Simulation summary

Within PBE, GaBO$_{3}$ (R-3c) (at the lattice parameters of LuBO$_{3}$) is found to have a calculated direct band gap of 1.305 eV.
Within HSE06@PBE, ordered In$_{0.5}$Ga$_{0.5}$N (P3m1) (-2% biaxial strain parallel to (0001)) is found to have a calculated direct band gap of 1.368 eV. Experimentally, In0.5Ga0.5N (alloy, wurtzite, P63mc) has a band gap of 1.75 eV (film, 295 K, optical absorption).
InAl$_{2}$P$_{2}$As (I-4m2) (-3% biaxial strain parallel to (001)) was studied in PBE+D3(BJ), where its calculated direct band gap equals 1.827 eV.
Within GW (G0W0@PBEsol), ScInGaN$_{3}$ (P3m1) is found to have a calculated direct band gap of 2.580 eV.
Within LDA, PbCdSe2 (R-3m) is found to have a calculated direct band gap of 0.617 eV.
BN (P-6m2) (-3% biaxial strain parallel to (0001)) was studied in r2SCAN, where its calculated direct band gap equals 5.393 eV. In the lab, BN (hexagonal (layered), P63/mmc) shows a smallest direct gap of 6.42 eV (film, 300 K, photocurrent excitation spectroscopy).
Within LDA, Li$_{3}$As (Fm-3m) is found to have a calculated direct band gap of 2.799 eV.
Within PBE0@PBE, antifluorite Na$_{2}$Se (+1% biaxial strain parallel to (111)) is found to have a calculated direct band gap of 3.575 eV.
InSb (F-43m) (on the lattice of GaSb) was studied in r2SCANh, where its calculated direct band gap equals 1.891 eV. As measured, unstrained InSb (zincblende, F-43m) has a band gap of 0.17 eV (300 K).
Within PBEsol, cubic Rb$_{2}$Se (+1.5% biaxial strain parallel to (001)) is found to have a calculated direct band gap of 2.108 eV.
Within HSE06+D3(BJ), SrMg$_{2}$N$_{2}$ (P-3m1) is found to have a calculated direct band gap of 2.962 eV.
LiZnP (F-43m) was studied in PBE0, where its calculated direct band gap equals 3.126 eV.
Within HSE06@PBE, fluorite CdF2 (Fm-3m) (at 10 GPa) is found to have a calculated direct band gap of 5.730 eV. Experimentally, CdF2 (Fm-3m) at ambient pressure has a smallest direct gap of 8.4 eV.
ZnSiN2 (P3m1) (-2% biaxial strain in the (0001) plane) was studied in HSE06@PBE, where its calculated direct band gap equals 2.378 eV.
Within GW (G0W0@PBEsol), wurtzite AlN (P6$_{3}$mc) is found to have a calculated direct band gap of 5.788 eV. In experiments on AlN (P63mc), the band gap is 6.2 eV (adamantine, 300 K).
Within HSE06@PBE, B4 ZnO (-1.5% (0001) biaxial strain, out-of-plane dimension fixed) is found to have a calculated direct band gap of 2.635 eV. Experimentally, unstrained ZnO (P63mc) has a band gap of 3.4 eV (0 K).
Within HSE06, ceria (CeO$_{2}$) (Fm-3m) (uniaxial [111] strain of -1%) is found to have a calculated direct band gap of 3.756 eV. Experimentally, unstrained CeO2 (fluorite, Fm-3m) has a smallest direct gap of 3.37 eV (powder, diffuse reflectance).
Within GW (G0W0@LDA), Al$_{3}$AsSb$_{2}$ (P3m1) (uniaxial [0001] strain of +1.5%) is found to have a calculated direct band gap of 0.744 eV.
Within WC, ordered AlAs$_{0.5}$Sb$_{0.5}$ (P-4m2) (at a pressure of 4 GPa) is found to have a calculated direct band gap of 0.575 eV.
zincblende InP (F-43m) (uniaxial [111] strain of +1%) was studied in PBE, where its calculated direct band gap equals 0.614 eV. Experimentally, unstrained InP (zincblende, F-43m) has a band gap of 1.34 eV (300 K, direct).
Li3Sb (Fm-3m) was studied in GW (G0W0@PBE), where its calculated direct band gap equals 3.243 eV. When Li3Sb (Fm-3m) is measured, the smallest direct gap is 3.1 eV (film, optical).
Within HSE06, AlBN$_{2}$ (P3m1) (+2.4% biaxial strain parallel to (10-10)) is found to have a calculated direct band gap of 5.962 eV.
ordered In$_{0.5}$Al$_{0.5}$P (P-4m2) (+2.4% (100) biaxial strain, out-of-plane dimension fixed) was studied in PBEsol, where its calculated direct band gap equals 1.250 eV. Measurements on In0.5Al0.5P (alloy, F-43m) find a smallest direct gap of 2.69 eV (film, 5 K).
Sr$_{2}$ZnN$_{2}$ (I4/mmm) was studied in PW91, where its calculated direct band gap equals 0.672 eV.
ordered ZnS$_{0.5}$Te$_{0.5}$ (P3m1) was studied in r2SCAN, where its calculated direct band gap equals 0.766 eV.
B$_{2}$NP (P-4m2) was studied in PBEsol, where its calculated direct band gap equals 0.294 eV.
Within PBE+D3(BJ), brucite MgH$_{2}$O$_{2}$ (P-3m1) (uniaxial [11-20] strain of +1%) is found to have a calculated direct band gap of 4.534 eV.
Within r2SCAN, AlBP$_{2}$ (R3m) (uniaxial [11-20] strain of -2%) is found to have a calculated direct band gap of 1.675 eV.
wurtzite MgSe (P6$_{3}$mc) (at a pressure of 6 GPa) was studied in GW (G0W0@PBE), where its calculated direct band gap equals 4.520 eV. Measurements on MgSe (zincblende, F-43m) at ambient pressure find a band gap of 4.0 eV.
Within GLLB-SC, marcasite-type RuAs$_{2}$ (-2.25% (100) biaxial strain, out-of-plane dimension fixed) is found to have a calculated direct band gap of 0.987 eV.
rocksalt CaS (uniaxial [001] strain of +2%) was studied in PBE0@PBE, where its calculated direct band gap equals 5.101 eV. When unstrained CaS (Fm-3m) is measured, the smallest direct gap is 5.3 eV.
Within PBEsol+D3(BJ), InAl$_{2}$PAs$_{2}$ (P3m1) is found to have a calculated direct band gap of 0.910 eV.